First-principles data

## cubic Mg3Sb2 (space group Pn-3m)
PBE+D3 results
volume: 28.6 Å³ per atom
measured: Mg3Sb2 (P-3m1): volume 26.18 Å³/atom (diffraction)

## orthorhombic ordered Zr0.5Ti0.5O2 (space group Pmma), -3% (001) biaxial strain
PBEsol results
volume: 12.5 Å³ per atom

## Ba4BiAs (space group Cmcm), +2.25% biaxial strain in the (100) plane
PBE results
volume: 43.9 Å³ per atom

## cubic Co4Mn3Al (space group Im-3m)
PBEsol results
volume: 11.1 Å³ per atom

## RbBi2 (space group Fd-3m), -1% biaxial strain in the (001) plane
revPBE results
volume: 40.1 Å³ per atom

## tetragonal ordered Hg0.8Zn0.2Te (space group I-4m2)
PET-MAD-S 1.6 (machine-learned potential) results
volume: 34.0 Å³ per atom

## Mn2AlSb3 (space group P-6m2), at 9 GPa
MACE-MPA-0 (machine-learned potential) results
volume: 18.4 Å³ per atom

## orthorhombic Nb2WCN2 (space group Imm2)
PBE results
volume: 10.8 Å³ per atom